Simulation summary

Ga2SeS (R3m), +2% biaxial strain in the (0001) plane by rev-vdW-DF2 → V/N 23.9 Å3/atom
CdSe (P3121) by HSE (remark: doubtful) → V/N 25.7 Å3/atom; vs measured: CdSe (P63mc): volume = 28.05 Å³/atom (diffraction)
Mn3FeRu2Ni3Ga3 (Imm2) by HSE → E<sub>form</sub> -0.33 eV/atom
Ba2Sr2Ca4Si3Ge (I4mm) by DFT-LDA → E<sub>form</sub> -0.58 eV/atom
NiAl7 (C2/m) by SCAN → density of electronic states g(E) within roughly 0.2 eV on either side of the Fermi level 0.365 states/eV per atom
BaRhO<sub>2</sub> (Cmcm) by DFT-LDA → density of electronic states g(E) within roughly 0.2 eV on either side of the Fermi level 0.479 states/eV per atom
CaCuF<sub>4</sub> (P2<sub>1</sub>/c) by HSE → largest local magnetic moment (spin contribution) 0.836 μB
Mg<sub>4</sub>Cd<sub>2</sub>TeSe<sub>5</sub> (P1) by vdW-DF3-opt1 → computed direct band gap 1.569 eV
KBeP (P-6m2) by DFT-LDA → hole effective mass (harmonic mean over directions) 0.453 m0
MgSc<sub>4</sub>C<sub>2</sub>S (P-6m2) by r²SCAN → computed band-gap energy 0.00 eV
Pt<sub>2</sub>MgGa (P4/mmm) by HSE → θ<sub>D</sub>^el 297.8 K
BaO (P63mc), on the lattice of PbO by r²SCAN+rVV10 → mean distance to the closest neighbouring atom 2.359 Å, ⟨d⟩ from the Ba site to its 4 NNs 2.420 Å
ZrPtIn<sub>5</sub> (P4/mmm) by PET-MAD-S 1.6 (machine-learned potential) → V/N 22.3 Å3/atom
Ta<sub>3</sub>W<sub>2</sub>Mo (P2/m) by PET-OMat-S (machine-learned potential) → E<sub>form</sub> -0.06 eV/atom
CsIn<sub>4</sub>Cl<sub>5</sub> (I4/m) by GGA-PBEsol → E<sub>form</sub> -1.00 eV/atom
RaAu2Cl6 (Immm) by HSEsol → density of electronic states g(E) within roughly 0.2 eV on either side of the Fermi level 0.097 states/eV per atom
Hf<sub>3</sub>GeSn<sub>2</sub> (P3m1), on the lattice of Pb3GeSn2 by LAK (remark: doubtful: a control may not isolate what it is meant to, or may not be quite as described) → density of electronic states g(E) within roughly 0.2 eV on either side of the Fermi level 0.839 states/eV per atom
MgH2CdO2Cl2 (P3m1) by GW (G0W0 from HSE06) → computed band-gap energy 5.82 eV
Ga<sub>4</sub>PAs<sub>3</sub> (Pmm2) by HSE → V/N 22.2 Å3/atom
LaAgO<sub>3</sub> (Ama2), on the lattice of LaCuO3 by r²SCAN (remark: without LO-TO splitting) → ω<sub>max</sub>(Γ) 677 cm-1
Si2N2O (Cmc21), -1% uniaxial strain along [001] by PET-OMat-S (machine-learned potential) → V/N 12.1 Å3/atom; vs measured: unstrained Si2N2O (Cmc21): volume = 11.70 Å³/atom (diffraction)
Ga<sub>4</sub>Al<sub>3</sub>N<sub>7</sub> (R3m) by HSE → V/N 8.8 Å3/atom
RhAg<sub>4</sub> (I4/m) by r²SCAN → density of electronic states g(E) within roughly 0.2 eV on either side of the Fermi level 0.413 states/eV per atom
MgMnC<sub>2</sub>O<sub>6</sub> (R-3), -1% biaxial strain in the (10-10) plane by PET-OMat-S (machine-learned potential) → V/N 10.1 Å3/atom